Computed values

We ran r2SCAN on SrPd2Ge2 (space group I4/mmm, No. 139) (at 8 GPa) and found that its volume is 18.5 Å³ per atom.

We ran PBEsol on WMo2N3 (space group C2/m, No. 12) (ordering with C2/m symmetry, 33% of pairs unlike) and found that its density of states within about 0.4 eV of the Fermi level is 0.466 states/eV per atom.

When W3MoSe8 (space group P-6m2) (-3% biaxial strain in the (0001) plane, other dimensions held) is calculated with PBE+D3(BJ), the mean electron mass is 0.39 electron masses.

We ran PBEsol on WMo6 (space group Fmmm) and found that its longest distance from W to its first shell of neighbours is 2.724 Å.

We ran PET-MAD-S 1.6 (machine-learned potential) on MgHfSi2O7 (space group C2, No. 5) (+1.2% isotropic strain within the (010) plane) and found that its volume is 11.6 Å³ per atom.

We ran RPBE on InAlAsBi (space group Pmm2, No. 25) (-1% isotropic strain within the (100) plane) and found that its calculated band gap is 0.00 eV.

When wurtzite magnesium telluride (space group P63mc, No. 186) (+0.75% isotropic strain within the (0001) plane) is calculated with MACE-MPA-0+D3(BJ) (machine-learned potential), the lowest optical phonon at the zone centre (negative if imaginary) is 31.98 cm⁻¹.

When CuAl2-type chromium diantimonide (magnetic moments reversed on every other (110) plane) is calculated with revTPSS, the density of states within about 0.4 eV of the Fermi level is 0.608 states/eV per atom and the largest spin moment on one atom is 2.505 μB. Measurements on CrSb2 (phase not stated) find an ordered moment of 1.94 μB (for Cr, 4 K, neutron diffraction).

We ran HSE06@PBE on SnSiO4 (space group F-43m, No. 216) and found that its calculated band gap is 4.69 eV.

We ran LDA on a 2D sheet of W2S3Se (remark: doubtful) and found that its ionization potential is 5.58 eV.

We ran LDA on YAsSe2Te2 (space group P-6m2, No. 187) and found that its density of states within about 0.2 eV of the Fermi level is 0.614 states/eV per atom.

When hexagonal diamond silicon is calculated with PBEsol, the volume is 20.0 Å³ per atom. In experiments on Si (Fd-3m), the volume is 20.02 Å³/atom (diffraction).

When VCoSi (space group P-62m) is calculated with PBEsol, the density of states within about 0.2 eV of the Fermi level is 1.114 states/eV per atom.

When MgCd2S2Se (space group P3m1, No. 156) is calculated with PBEsol, the density is 4.306 g/cm³, the mean distance to the nearest neighbour is 2.521 Å, the lattice constant a is 4.145 Å, the lattice constant c is 10.16 Å and the mean distance from the Cd site to its 4 nearest neighbours is 2.557 Å.

When VGeAl (space group Fdd2, No. 43) is calculated with SevenNet-l3i5 (machine-learned potential), the shear modulus (Hill average) is 54.65 GPa, the Young's modulus (Hill average) is 145.6 GPa, the Poisson's ratio (Hill average) is 0.332, the longitudinal speed of sound in a polycrystal is 6.158 km/s, the transverse speed of sound in a polycrystal is 3.090 km/s and the elastic Debye temperature is 422.6 K.

When ScAlN2 (space group P3m1, No. 156) is calculated with PBE, the lowest optical phonon at the zone centre (negative if imaginary) is 203.3 cm⁻¹, the mean electronic relative permittivity is 5.863, the long-wavelength refractive index (mean over directions) is 2.421 and the birefringence (extraordinary less ordinary index) is -0.008.

We ran AM05 on vanadium(V) oxide (V2O5) (space group Cmmm, No. 65) and found that its density of states within about 0.2 eV of the Fermi level is 0.183 states/eV per atom.

When HfSnTe2Se2 (space group C2, No. 5) is calculated with GW (G0W0@PBE), the calculated smallest direct gap is 1.366 eV.

We ran MACE-MPA-0 (machine-learned potential) on K3RbSeTe4 (space group Imm2, No. 44) and found that its highest zone-centre vibration of the computed cell is 148.5 cm⁻¹ and its energy relative to the R3m order is -1.312 meV/atom.

When Co2PtNiSi4 (space group Pm) is calculated with SevenNet-0 (machine-learned potential), the lowest optical phonon at the zone centre (negative if imaginary) is 97.18 cm⁻¹.

When WMoS2Te2 (space group P-6m2, No. 187) is calculated with LDA, the elastic constant C44 is 26.71 GPa and the Poisson's ratio (Hill average) is 0.215.

When NaCo2TlO4 (space group C2/m, No. 12) is calculated with PBE+U, the energy of formation is -1.24 eV per atom.

We ran PBE on InGa4AlN6 (space group Cm) and found that its calculated band gap is 1.35 eV.

We ran PBE on Li2MgGa (space group P63/mmc, No. 194) and found that its density of states within about 0.2 eV of the Fermi level is 0.463 states/eV per atom.

When a 2D sheet of SnSSe is calculated with PBE0@PBE, the calculated band gap is 2.25 eV.

When Li2CdSiO4 (space group C2221, No. 20) ([001] axis strained uniaxially by +1%) is calculated with HSE06@PBE, the calculated smallest direct gap is 4.455 eV.

When SnSi3 (space group R3m, No. 160) is calculated with HSEsol (remark: doubtful: the step to a band edge, which was taken from another method's bands, may not hold here), the calculated band gap is 0.59 eV.

When Pb5S4Se (space group I-4m2) is calculated with PBEsol (remark: doubtful), the hole mass (harmonic mean over directions) is 0.593 m_e.

When SnGe6C (space group P3m1, No. 156) ([0001] axis strained uniaxially by +3%) is calculated with r2SCAN, the density of states within about 0.2 eV of the Fermi level is 0.049 states/eV per atom, the energy relative to the unstrained cell is 9.972 meV/atom and the uniaxial stress, positive in tension is 5.058 GPa.

When magnesium zirconate (MgZrO3) (space group R3c, No. 161) is calculated with HSEsol, the calculated smallest direct gap is 6.377 eV.

When indium monotelluride (InTe) (space group R3m, No. 160) (lattice parameters set to InSe values) is calculated with LDA (remark: without LO-TO splitting), the top optical phonon is 253 cm⁻¹.

We ran PBE on TiMo (space group Pm-3m, No. 221) (remark: without LO-TO splitting) and found that its top optical phonon is 238 cm⁻¹.